DFT results

When hexagonal In₃AuPt₂Y₃ (P6̄2m) is calculated with PBEsol+U, the V/N is 21 Å³/atom.
We ran HISS on tetragonal Al₅Ti₄Rh (P4/mmm) and found that its V/N is 15 Å³/atom.
We ran DFT (r2SCAN) on tetragonal Cu₄O₃ (I4₁/amd) (uniaxial strain ε = -1.5% along [100]) and found that its c is 9.914 Å, its theoretical density is 6.100 g/cc, its average nearest-neighbour interatomic distance is 1.858 Å, its minimum distance from Cu to its nearest neighbors is 1.825 Å, its maximum first-shell Cu–neighbour separation r_max is 1.978 Å and its average strain perpendicular to the loading direction is 0.374 %. Experimentally, unstrained Cu4O3 (I41/amd) has a = 5.837, c = 9.932 Å (diffraction). Experimentally, unstrained Cu4O3 (paramelaconite, tetragonal, I41/amd) has a density of 6.04 g/cm³.
When PbZnS2O8 (P-3) is calculated with DFT-PBEsol, the C13 is 36.65 GPa, the C33 is 92.56 GPa, the C44 is 28.85 GPa, the Voigt-Reuss-Hill Poisson ratio ν_VRH is 0.246, the longitudinal sound speed in the polycrystalline material is 4.083 km/s and the polycrystalline shear wave velocity is 2.371 km/s.
When Mn2CoN (P-6m2) is calculated with hybrid DFT (HSE06), the largest atomic spin magnetic moment is 3.099 μ_B.
We ran r2SCAN-L on orthorhombic Co₂Cr (Cmcm) (ε_biax = +2% in the (001) plane) and found that its density of electronic states g(E) within roughly 0.2 eV on either side of the Fermi level is 1.170 states/eV per atom.
When rhombohedral BiOsCa₂O₆ (R3̄) ((0001) in-plane biaxial strain of -3%, no out-of-plane cell relaxation) is calculated with LMBJ, the largest atomic spin magnetic moment is 2.424 μ_B.
When cubic Ni₂Sc (Fd3̄m) is calculated with DFT-PBEsol, the heat of formation is -0.5 eV atom⁻¹. Measurements on Ni2Sc (Fd-3m) find a formation enthalpy of -129 kJ/mol (powder, direct synthesis calorimetry).
When tetragonal Sc₂OS₂ (P4/nmm) is calculated with HISS (remark: doubtful), the theoretical band gap is 0.7 eV.
When monoclinic Ga₂F₃ (C2/m) is calculated with hybrid DFT (HSE06), the theoretical band gap is 2.9 eV.
When rhombohedral PdCo₅Fe (R3m) (uniaxial strain ε = -2.4% along [112̄0]) is calculated with DFT (r2SCAN), the density of electronic states g(E) within roughly 0.2 eV on either side of the Fermi level is 0.794 states/eV per atom, the DOS spin polarization near E_F is -65.70 % and the largest atomic spin magnetic moment is 2.821 μ_B.
When orthorhombic VTaO₄ (Pmc2₁) is calculated with hybrid DFT (HSE06), the largest atomic spin magnetic moment is 1.643 μ_B.
We ran N12 on orthorhombic TiCu₂BaS₄ (I222) and found that its heat of formation is -1.0 eV atom⁻¹.
We ran DFT-PBEsol on Cu3FeS4 (I-42m) and found that its heat of formation is -0.3 eV atom⁻¹.
We ran DFT (r2SCAN) on MnCoPd2Cu8 (I4mm) (on the lattice of MnCoPd2Ni8) and found that its total magnetic moment per atom is 0.5 μB/atom.
When Pt2Si (I4/mmm) is calculated with rSCAN, the density of electronic states g(E) within roughly 0.2 eV on either side of the Fermi level is 0.237 states/eV per atom and the mean Fermi velocity ⟨v_F⟩ is 11.11 10⁵ m/s.
When orthorhombic Ga₅Sb₂AsSe₃ (Pmm2) is calculated with HISS, the theoretical minimum direct band gap is 1.349 eV.
When MgZnC (P4222) is calculated with r2SCAN0, the strong-absorption onset (α = 10 μm⁻¹) is 2.882 eV, the power reflection coefficient at 589 nm is 26.37 %, the optical constant n at 589 nm is 3.111, the extinction coefficient at 589 nm is 0.004, the optical constant n at 193 nm is 2.437 and the extinction coefficient at 193 nm is 2.291.
We ran DFT (r2SCAN) on orthorhombic Ga₄InP₂As₃ (Imm2) and found that its V/N is 23 Å³/atom.
We ran DFT-PBEsol on hexagonal Ir₂Mo (P6/mmm) and found that its V/N is 15 Å³/atom.
When Hf2TiS4Se2 (Cm) (+0.5% biaxial strain in the (001) plane) is calculated with MACE-MPA-0+D3(BJ) (machine-learned potential), the elastic strain energy is 0.538 meV/atom and the mean in-plane stress σ_∥ (positive = tensile) is 0.795 GPa.
When tetragonal Pt₂NbCd (P4/mmm) is calculated with SCAN+rVV10, the V/N is 16 Å³/atom.
We ran rVV10 on monoclinic C₆N₆O₃ (P2₁) (at a pressure of 2 GPa) and found that its V/N is 11 Å³/atom.
We ran r2SCAN+rVV10 on monoclinic MoSnS₂Se₂ (Pm) (at a pressure of 8 GPa) and found that its maximum first-shell S–neighbour separation r_max is 2.394 Å and its relative change in volume ΔV/V_0 is -14.37 %.